Sr2NdRuO6 (Fm-3m) was studied in SevenNet-l3i5 (machine-learned potential), where its elastic constant C11 equals 275.4 GPa, its elastic constant C12 equals 61.42 GPa and its elastic constant C44 equals -73.16 GPa. TiNAt (Pmmn, no. 59) (on the lattice of HfNAt) was studied in r2SCAN+D3(BJ), where its calculated band gap equals 0.00 eV. Ta3Ru3Ga2 (R3m, no. 160) was studied in optB88-vdW (remark: doubtful: it includes the strain energy of another functional's geometry), where its formation energy equals -0.28 eV per atom. Within r²SCAN, Ca2CuInO3S (P4/nmm) is found to have a hole mass (harmonic mean over directions) of 1.195 m_e and a median energy of the optical transitions of 6.772 eV. MnFe4Pd2Ni (P4/mmm, no. 123) (+2.4% uniaxial strain along [100]) was studied in r²SCAN, where its volume equals 13.1 Å³ per atom. Within r2SCAN+D3(BJ), C10H8I2N2Pt (C2/c, no. 15) (at 2 GPa) (remark: doubtful) is found to have a mean electron effective mass of 2.51 electron masses. Cs3AuGe4 (Pmmn, no. 59) (+1.2% biaxial strain in the (001) plane) was studied in GGA-PBEsol, where its calculated smallest direct gap equals 0.965 eV. Within PBEsol+U+SOC, NaCrSe2 (P-3m1, no. 164) is found to have a mean electron effective mass of 0.35 electron masses. Au3Sn4 (R-3m, no. 166) was studied in LDA (remark: doubtful: it includes the strain energy of another functional's geometry), where its formation energy equals -0.11 eV per atom. Within HSE, Fe6GaAl (P4/mmm) (remark: doubtful: it relaxed to a cell whose proportions differ from the given one's by over 8%) is found to have a density of states within about 0.2 eV of the Fermi level of 0.328 states/eV per atom, a spin polarisation near the Fermi level of -33.66 % and a largest spin moment on one atom of 3.066 μB. Within LAK, Sc3FeO6 (Cmc2_1, no. 36) (no spin) (remark: doubtful: it includes the strain energy of another functional's geometry) is found to have an energy relative to the ferromagnetic start of 2729 meV per Fe atom. In the lab, UPTe (UGeTe type, I4/mmm) shows an ordered moment of 1.4 μB (for U). UPTe (P4/nmm, no. 129) was studied in BEEF-vdW, where its density of states within about 0.2 eV of the Fermi level equals 2.118 states/eV per atom, its spin polarisation near the Fermi level equals 86.47 % and its largest spin moment on one atom equals 2.090 μB. Within r2SCAN+rVV10, CoPtBr6 (C2/m) (spins ferromagnetic) is found to have a volume of 28.0 Å³ per atom. Within r²SCAN, cubic potassium manganese chloride (-3% biaxial strain in the (111) plane, other dimensions held) is found to have a net magnetic moment of 0.00 μB per atom. Within HSE, Pb2Zn3S2Se3 (Imm2, no. 44) is found to have a formation energy of -0.64 eV per atom. Within SevenNet-l3i5 (machine-learned potential), ZrTi4Co (P4/mmm) is found to have a formation energy of -0.13 eV per atom. Within LDA, Sn3Pb2Si (P3m1) (on the lattice of Sn3Ge2Si) is found to have a density of states within about 0.4 eV of the Fermi level of 0.165 states/eV per atom. Within GGA-PBEsol, Pd5Mn2Sb (I4/mmm) is found to have a density of states within about 0.2 eV of the Fermi level of 0.414 states/eV per atom and a largest spin moment on one atom of 3.696 μB. Within r²SCAN, NbTiSe4 (Cmmm, no. 65) is found to have a density of 5.461 g/cm³, a mean distance to the nearest neighbour of 2.518 Å, a lattice constant a of 8.806 Å, a lattice constant b of 8.936 Å, a lattice constant c of 3.529 Å and a mean distance from the Nb site to its 6 nearest neighbours of 2.577 Å. CdZn7O8 (P3m1, no. 156) (+2% biaxial strain in the (11-20) plane) was studied in HSE, where its calculated band gap equals 1.67 eV. NaBaCdSb (F-43m) was studied in GGA-PBEsol, where its bulk modulus equals 28 GPa. Experiment gives unstrained Sr2CoWO6 (P21/c) an ordered moment of 2.35 μB (powder, for Co, 4 K, neutron diffraction). strontium cobalt tungstate (Sr2CoWO6) (Fm-3m, no. 225) (-0.8% biaxial strain in the (001) plane) was studied in GGA-PBEsol, where its density of states within about 0.2 eV of the Fermi level equals 0.431 states/eV per atom, its spin polarisation near the Fermi level equals -92.28 %, its largest spin moment on one atom equals 2.588 μB, its energy relative to the unstrained cell equals 1.369 meV/atom and its mean in-plane stress, positive in tension equals -2.156 GPa. AgH2OCl (Pmma) (+2% biaxial strain in the (001) plane) was studied in HSE, where its onset of strong absorption (10 per μm) equals 5.155 eV, its reflectance at 589 nm equals 7.915 %, its refractive index at 589 nm equals 1.783, its extinction coefficient at 589 nm equals 0.000, its refractive index at 193 nm equals 1.905 and its extinction coefficient at 193 nm equals 0.495. Zr10CrW (P-1, no. 2) was studied in GGA-PBEsol, where its density of states within about 0.4 eV of the Fermi level equals 1.357 states/eV per atom, its shear modulus (Hill average) equals 36.59 GPa, its Young's modulus (Hill average) equals 98.20 GPa, its Poisson's ratio (Hill average) equals 0.342, its longitudinal speed of sound in a polycrystal equals 4.442 km/s and its transverse speed of sound in a polycrystal equals 2.176 km/s. CdSn2Se3 (Immm, no. 71) was studied in PET-OMat-S (machine-learned potential) (remark: without LO-TO splitting), where its highest zone-center phonon frequency equals 134 cm⁻¹. When unstrained AuAl2 (Fm-3m) is measured, the band gap is 0 eV (a metal, no gap). Within AM05, purple plague (AuAl2) (Fm-3m, no. 225) (+1.5% shear strain between [001] and [110]) is found to have a calculated band gap of 0.00 eV. Within r2SCAN+D3(BJ), SiH3Cl (Cmc21) is found to have a formation energy of -0.38 eV per atom. Ni3B2 (Immm, no. 71) (+2% uniaxial strain along [001], other dimensions held) was studied in GGA-PBEsol, where its density of states within about 0.2 eV of the Fermi level equals 0.412 states/eV per atom, its energy relative to the unstrained cell equals 3.835 meV/atom and its uniaxial stress, positive in tension equals 7.258 GPa. TiW2Al6 (C222, no. 21) (at 12 GPa) was studied in r²SCAN, where its calculated band gap equals 0.00 eV. Mn2Au3 (I4/mmm, no. 139) (+3% biaxial strain in the (001) plane) was studied in GGA-PBEsol, where its net magnetic moment equals 1.62 μB per atom. Within rVV10, C10H4N2S2 (P-1, no. 2) (+1% biaxial strain in the (010) plane) is found to have a hole mass (harmonic mean over directions) of 1.764 m_e, an energy relative to the unstrained cell of 0.152 meV/atom and a mean in-plane stress, positive in tension of 0.196 GPa. FePb4 (P4/mcc, no. 124) (on the lattice of FeSn4) was studied in r²SCAN, where its density of states within about 0.4 eV of the Fermi level equals 0.444 states/eV per atom, its spin polarisation near the Fermi level equals -18.13 % and its largest spin moment on one atom equals 2.497 μB.